First-principles data

Within HSE06 hybrid DFT, Cu₃Ga₄Ti [P4/mmm] is found to have a mean density of states in a window of roughly ±0.2 eV centred on EF of 0.358 states/eV per atom. Within DFT (PBEsol), Co₂GaHf [P4/mmm] ((001) plane strained biaxially by +3%, remaining dimensions unchanged) is found to have a mean density of states in a window of roughly ±0.2 eV centred on EF of 0.939 states/eV per atom, an average band velocity magnitude at EF of 2.384 10⁵ m/s, a strain energy Es of 28.18 meV per atom and an average in-plane stress (tensile positive) of 10.42 GPa. Within DFT (PBEsol), CrO₄Pb₂ [I4/mmm] (constrained to the Ba₂CrO₄ lattice) is found to have a mean density of states in a window of roughly ±0.2 eV centred on EF of 0.426 states/eV per atom, a spin polarisation of the electronic states near the Fermi level of 100 % and a largest atomic spin magnetic moment of 1.758 μB. HfSe₂ [R3̄m] (constrained to the TiSe₂ lattice) was studied in r2SCAN meta-GGA, where its mean density of states in a window of roughly ±0.2 eV centred on EF equals 0.107 states/eV per atom. Within DFT (PBEsol), AlGeSc [P6̄2m] is found to have a mean density of states in a window of roughly ±0.2 eV centred on EF of 0.416 states/eV per atom, a Hill-averaged shear modulus GH of 52.93 GPa, a Young's modulus (Voigt–Reuss–Hill average) of 133.2 GPa, an elastic stiffness constant C11 of 164.7 GPa, an elastic stiffness constant C12 of 66.47 GPa and an elastic stiffness constant C13 of 58.20 GPa. Within DFT (PBEsol), Cu₂OSe [Cc] is found to have a mean density of states in a window of roughly ±0.2 eV centred on EF of 0.784 states/eV per atom. Within TPSS, MnCu2Al Heusler alloy [Fm-3m] is found to have a mean density of states in a window of roughly ±0.2 eV centred on EF of 0.328 states/eV per atom, an average band velocity magnitude at EF of 7.650 10⁵ m/s, a spin polarisation of the electronic states near the Fermi level of -0.93 % and a largest atomic spin magnetic moment of 3.449 μB. Experiment gives it an ordered moment of 3.7 μB (for Mn, 77 K, neutron diffraction). Within rev-vdW-DF2, VW2 [I4/mmm] (+3% shear strain between [001] and [110]) is found to have a mean density of states in a window of roughly ±0.2 eV centred on EF of 0.460 states/eV per atom, an average band velocity magnitude at EF of 6.787 10⁵ m/s, a strain energy Es of 4.359 meV per atom and a tangential stress of 3.005 GPa. Within HISS, Mg₃Zr₂ [R3̄m] (+3% (0001) biaxial strain) is found to have a mean density of states in a window of roughly ±0.2 eV centred on EF of 0.361 states/eV per atom, a strain energy Es of 19.91 meV per atom and an average in-plane stress (tensile positive) of 4.247 GPa. NbSi₂Ti [Amm2] was studied in DFT (PBEsol), where its mean density of states in a window of roughly ±0.2 eV centred on EF equals 0.594 states/eV per atom, its average band velocity magnitude at EF equals 3.854 10⁵ m/s, its Hill-averaged shear modulus GH equals 98.70 GPa, its Young's modulus (Voigt–Reuss–Hill average) equals 249.7 GPa, its isotropically averaged Drude plasma energy equals 4.356 eV and its (ρλ)_avg over directions equals 11.83 10⁻¹⁶ Ω m². Co₂FeSi [Fm3̄m] (uniaxial strain ∥ [001]: -1.2%) was studied in DFT (PBEsol), where its mean density of states in a window of roughly ±0.2 eV centred on EF equals 1.177 states/eV per atom, its average band velocity magnitude at EF equals 2.149 10⁵ m/s, its spin polarisation of the electronic states near the Fermi level equals -68.54 %, its largest atomic spin magnetic moment equals 2.714 μB, its strain energy Es equals 0.825 meV per atom and its uniaxial stress (tension positive) equals -1.530 GPa. When unstrained Co2FeSi (L2_1 full Heusler, Fm-3m) is measured, the ordered moment is 2.6 μB (for Fe, 300 K, XMCD at L2). Within DFT-LDA, Ge₃MoSiW [Cm] is found to have a mean density of states in a window of roughly ±0.2 eV centred on EF of 0.199 states/eV per atom. Within r2SCAN meta-GGA, CGaW₂ [R3m] (+2.4% (0001) biaxial strain) is found to have a mean density of states in a window of roughly ±0.2 eV centred on EF of 0.539 states/eV per atom, an average band velocity magnitude at EF of 5.258 10⁵ m/s and an average in-plane stress (tensile positive) of 4.800 GPa. Within WC, CuHfIn [P6₃mc] is found to have a mean density of states in a window of roughly ±0.2 eV centred on EF of 0.260 states/eV per atom. RuTa₂ [P4/mmm] was studied in r2SCAN meta-GGA, where its mean density of states in a window of roughly ±0.2 eV centred on EF equals 0.763 states/eV per atom. Within DFT-LDA, CGe₄Si [P3m1] (P = 1.5 GPa) is found to have a mean density of states in a window of roughly ±0.2 eV centred on EF of 0.077 states/eV per atom. Within OFR2, HfIr₇ [Fm3̄m] is found to have a mean density of states in a window of roughly ±0.2 eV centred on EF of 0.730 states/eV per atom. LiNi2Sb [Fm-3m] was studied in DFT (PBEsol), where its mean density of states in a window of roughly ±0.2 eV centred on EF equals 0.550 states/eV per atom and its average band velocity magnitude at EF equals 5.679 10⁵ m/s. NbPt₂ [Immm] (uniaxial strain ∥ [010]: +3%) was studied in WC, where its mean density of states in a window of roughly ±0.2 eV centred on EF equals 0.543 states/eV per atom and its average band velocity magnitude at EF equals 6.274 10⁵ m/s. Within HISS+SOC, AgBa₂ [P3̄m1] is found to have a mean density of states in a window of roughly ±0.2 eV centred on EF of 0.960 states/eV per atom and an average band velocity magnitude at EF of 3.843 10⁵ m/s. Ag₂La [I4/mmm] was studied in DFT (PBEsol), where its mean density of states in a window of roughly ±0.2 eV centred on EF equals 0.662 states/eV per atom, its average band velocity magnitude at EF equals 4.805 10⁵ m/s, its Hill-averaged shear modulus GH equals 17.40 GPa, its Young's modulus (Voigt–Reuss–Hill average) equals 48.22 GPa, its elastic stiffness constant C11 equals 70.95 GPa and its elastic stiffness constant C12 equals 64.00 GPa. Within HSE06 hybrid DFT, C₂NbSiTa₂ [I4mm] is found to have a mean density of states in a window of roughly ±0.2 eV centred on EF of 0.152 states/eV per atom, a Hill-averaged shear modulus GH of 127.4 GPa, a Young's modulus (Voigt–Reuss–Hill average) of 320.2 GPa, an elastic stiffness constant C11 of 455.3 GPa, an elastic stiffness constant C12 of 185.0 GPa and an elastic stiffness constant C13 of 89.59 GPa. Bi₂Ga₂In₃P₃ [R3m] was studied in r2SCAN meta-GGA, where its mean density of states in a window of roughly ±0.2 eV centred on EF equals 0.186 states/eV per atom, its elastic stiffness constant C11 equals 57.21 GPa, its elastic stiffness constant C12 equals 45.89 GPa, its elastic stiffness constant C13 equals 5.12 GPa, its elastic stiffness constant C33 equals 33.31 GPa and its elastic stiffness constant C44 equals -9.02 GPa. Within AM05, Hf2IrNi3 [R-3m] is found to have a mean density of states in a window of roughly ±0.2 eV centred on EF of 0.775 states/eV per atom. Within optB88-vdW, LuO₃ [Cmcm] is found to have a mean density of states in a window of roughly ±0.2 eV centred on EF of 1.078 states/eV per atom. Within HSE03+SOC, AlC₂W₂Zr₃ [P3m1] is found to have a mean density of states in a window of roughly ±0.2 eV centred on EF of 0.645 states/eV per atom. Within vdW-DF-cx, Zr2Mo [C2/m] is found to have a mean density of states in a window of roughly ±0.2 eV centred on EF of 1.321 states/eV per atom and an average band velocity magnitude at EF of 3.430 10⁵ m/s. Within DFT-LDA, O₂W [C2/c] is found to have a mean density of states in a window of roughly ±0.2 eV centred on EF of 0.374 states/eV per atom. MnRu [R3̄m] (constrained to the NiMn lattice) was studied in DFT (PBEsol), where its mean density of states in a window of roughly ±0.2 eV centred on EF equals 1.173 states/eV per atom and its average band velocity magnitude at EF equals 4.369 10⁵ m/s. Cu2CdPbSTe3 [Cm] was studied in r2SCAN meta-GGA, where its mean density of states in a window of roughly ±0.2 eV centred on EF equals 0.227 states/eV per atom. Within HSE06 hybrid DFT, NbW3Ru2C3 [P3m1] is found to have a mean density of states in a window of roughly ±0.2 eV centred on EF of 0.460 states/eV per atom. Within HISS, 2H-NbSe₂ [P6₃/mmc] (applied [11̄00]–[0001] shear of +1.5%) is found to have a mean density of states in a window of roughly ±0.2 eV centred on EF of 0.747 states/eV per atom.